Computed values

Co7Ni5 in Pmm2, +3% uniaxial strain along [001] / HSE / electronic density of states near the Fermi level (within about 0.4 eV) 0.305 states/eV per atom / spin polarisation in the vicinity of the Fermi level -26.58 % / largest on-site spin moment 2.231 μ_B
MgGeO3 in R-3, R-3 order with 62% unlike pairs / r²SCAN / volume 10 Å³ per atom; vs observed: MgGeO3 (C2/c): volume = 10.88 Å³/atom (293 K, diffraction)
orthorhombic SO2Cl2 (sulphuryl chloride) in Fdd2, #43, at 1 GPa / r²SCAN+D3(BJ) (remark: doubtful: it relaxed to a cell whose proportions differ from the given one's by over 8%) / volume 19 Å³ per atom
hexagonal Co6FeV in P-6m2, #187 / rVV10 (remark: doubtful) / magnetic moment 1.0 μ_B/atom
hexagonal Co5Y in P6/mmm, #191, -1% uniaxial strain along [11-20] / SevenNet-0 (machine-learned potential) / volume 14 Å³ per atom; vs observed: unstrained Co5Y (P6/mmm): volume = 14.06 Å³/atom (diffraction)
trigonal LiNaS4V2 in P-3m1, #164, on the lattice of NaLiTa2S4 / rVV10 / bulk modulus B 54 GPa
monoclinic Al2In3PSb4 in C2, #5 / r²SCAN / crystal density 4.982 g/cc / mean nearest-neighbour distance 2.591 Å / lattice constant a 13.89 Å / lattice constant b 6.261 Å / c 9.868 Å / lattice angle β of the conventional cell 134.6 deg
tetragonal MnPt6Rh in I4/mmm, #139 / PBEsol+DMFT / largest long-lived d-shell local moment in the paramagnetic state 4.136 μ_B / largest instantaneous d-shell magnetic moment 4.222 μ_B
WRu3CoSi5 in P4mm, +2.4% biaxial strain in the (001) plane / PET-OMat-S (machine-learned potential) / volume 13 Å³ per atom
cubic Cr2Ru in Fd-3m, #227 / GAM / electronic density of states near the Fermi level (within about 0.2 eV) 0.841 states/eV per atom
orthorhombic HfNiSi3 in Cmmm, #65 / r²SCAN / formation energy -0.5 eV atom⁻¹
rhombohedral AlGa2In4P7 in R3m, #160, +0.5% uniaxial strain along [1-100] / GFN1-xTB (tight binding) / volume 24 Å³ per atom